cubic BP was studied in DFT-PBEsol, where its mean atomic volume equals 11.5 Å3/atom. Experimentally, it has a volume of 11.68 Å³/atom (diffraction).
Within DFT-r2SCAN, BeF4KNa (space group P63) is found to have an electron band mass of 0.66 m0.
Br2Cr (space group C2/m) (under 3 GPa) was studied in DFT-PBE (remark: not the ground state), where its magnetic moment equals 1.33 Bohr magnetons per atom.
MgMnZnN3 (space group Cc) (+2.4% biaxial strain in the (100) plane) was studied in PET-OMat-S (machine-learned potential), where its strain energy equals 9.675 meV per atom and its ⟨σ∥⟩ (tension positive) equals 5.381 GPa.
Within DFT-PBE, CdS4SeZn4 (space group R3m) (sheared by +2.25% between the [1-100] and [0001] axes) is found to have a direction-averaged hole mass mh (harmonic mean) of 0.411 m0, a strain energy of 0.767 meV per atom and a shearing stress of 0.496 GPa.
Within r2SCAN+rVV10, brucite-type CdH2O2 (under uniaxial strain of +4.5% in the [11-20] direction) is found to have a lattice parameter along the a axis of 3.499 angstrom, a unit cell dimension c of 4.505 angstrom, a density ρ of 4.937 g/cm3, an average nearest-neighbor distance ⟨dNN⟩ of 1.234 angstrom, a minimum distance from O to its nearest neighbors of 0.969 angstrom and a longest O–X distance (X = first-shell neighbor) of 0.969 angstrom. When unstrained CdH2O2 (CdI2 type, P-3m1) is measured, a = 3.48, c = 4.67 Å. When unstrained CdH2O2 (P-3m1) is measured, the density is 4.79 g/cm³ (given as specific gravity).
Within revPBE, As2Ga3InSb2 (space group Pm) (sheared by +3.38% between the [001] and [010] axes) is found to have a theoretical energy gap of 0.00 eV.
Mo6NdS8 (space group R-3) was studied in DFT-PBEsol, where its ΔEf equals -1.03 eV/atom.
CuSe (space group Fm-3m) was studied in PBE+D3(BJ), where its DOS within ~0.2 eV of EF equals 0.505 states/eV per atom, its average Fermi velocity equals 8.414 10⁵ m/s and its energy per atom referenced to the P63/mmc structure equals -9.60 meV per atom.
As5Ga3In4P2 (space group R3m) (+1.2% isotropic strain within the (0001) plane) was studied in DFT-PBE, where its (0001) out-of-plane strain equals -0.612 %.
Cr2Te4Zn (space group Fd-3m) was studied in PET-OMat-S (machine-learned potential) (remark: without LO-TO splitting), where its maximum zone-center phonon frequency (no LO-TO splitting) equals 244 cm⁻¹.
Within SevenNet-l3i5+D3(BJ) (machine-learned potential), Al4As3P (space group P3m1) is found to have a lowest zone-centre optic mode frequency (negative when imaginary) of 56.21 cm⁻¹.
Hf3O8Zr (space group Amm2) was studied in DFT-HSE06, where its theoretical Eg (direct) equals 6.183 eV.
Within LAK, Ge2Si2TaW (space group P4mm) (remark: doubtful: it includes the strain energy of another functional's geometry) is found to have a ΔEf of -0.05 eV/atom.
Within DFT-PBE, Ag5HgO6Sb (space group P-31c) (-1.2% isotropic strain within the (11-20) plane) is found to have a mean atomic volume of 14.9 Å3/atom.
Within DFT-PBE, Ni3Pt (space group C2/m) is found to have a lattice parameter along the a axis of 8.950 angstrom, a length of lattice vector b of 5.167 angstrom, a unit cell dimension c of 4.468 angstrom, a density ρ of 12.62 g/cm3, an average nearest-neighbor distance ⟨dNN⟩ of 2.538 angstrom and a β (conventional cell) of 108.9 °.
La2CrO4 (space group I4/mmm) was studied in DFT-PBEsol, where its ΔEf equals -2.84 eV/atom.
Within PW91, CrN2Nb (space group P4/mmm) (under uniaxial strain of +1.6% in the [001] direction) is found to have a magnetic moment of 0.60 Bohr magnetons per atom.
Within MACE-MPA-0 (machine-learned potential), cubic PdSe2 (-0.5% isotropic strain within the (111) plane) is found to have a strain energy of 0.331 meV per atom and a ⟨σ∥⟩ (tension positive) of -0.523 GPa.
AlGa2InO6 (space group Cm) (under 12 GPa) was studied in DFT-r2SCAN, where its electron band mass equals 0.27 m0.
Ba2TiSnO6 (space group Amm2) (+1% uniaxial strain along [001]) was studied in DFT-r2SCAN, where its theoretical energy gap equals 2.77 eV.
Within PET-MAD-S 1.6 (machine-learned potential), AgF6PdRb2 (space group Fm-3m) is found to have a ΔEf of -2.15 eV/atom.
Within DFT (LDA), Li2NbO6Ta (space group C2/m) is found to have a lattice parameter along the a axis of 4.991 angstrom, a length of lattice vector b of 9.523 angstrom, a unit cell dimension c of 9.863 angstrom, a density ρ of 5.586 g/cm3, an average nearest-neighbor distance ⟨dNN⟩ of 1.968 angstrom and a β (conventional cell) of 103.3 °.
Within DFT-r2SCAN, Ge5N8Si (space group I-4) (sheared by +6.75% between the [100] and [001] axes) is found to have a lowest zone-centre optic mode frequency (negative when imaginary) of 159.0 cm⁻¹, an ε∞ (isotropic average) of 5.187 and a directionally averaged long-wavelength refractive index of 2.278.
Within DFT-r2SCAN, CoCu (space group P-6m2) (at the lattice parameters of CoPd) is found to have a DOS within ~0.2 eV of EF of 0.599 states/eV per atom, an average Fermi velocity of 4.664 10⁵ m/s, an electron spin polarization in an energy window around EF of -48.12 % and a largest on-site spin moment of 1.992 Bohr magnetons.
Within MACE-MPA-0 (machine-learned potential), InGaAs2 (space group Cm) (+2.4% uniaxial strain along [100]) is found to have a strain energy of 3.137 meV per atom and a σ_uniaxial (tensile > 0) of 1.589 GPa.
K3P (space group P63/mmc) was studied in DFT-PBE, where its theoretical energy gap equals 0.23 eV.
Within DFT (LDA), GeMg2O6Ti (space group Cc) (at the lattice parameters of Mg2GeSiO6) is found to have a direction-averaged hole mass mh (harmonic mean) of 2.894 m0.
RuAg (space group Cmmm) was studied in DFT-PBEsol, where its mean atomic volume equals 15.1 Å3/atom.
Within PBE0@PBE, HfO8Si2Zr (space group I-4m2) (+3% isotropic strain within the (001) plane) is found to have a theoretical Eg (direct) of 7.918 eV.
In2O3 (space group P3121) (-1% isotropic strain within the (11-20) plane) was studied in MACE-MPA-0 (machine-learned potential), where its strain energy equals 1.904 meV per atom and its ⟨σ∥⟩ (tension positive) equals -2.438 GPa.
ClNa was studied in DFT (LDA), where its ε∞ (isotropic average) equals 2.676, its directionally averaged long-wavelength refractive index equals 1.636 and its ne − no equals 0.000. In the lab, it shows an electronic permittivity of 2.25 (cubic) and a refractive index of 1.5443 (halite, at 589 nm, 291 K).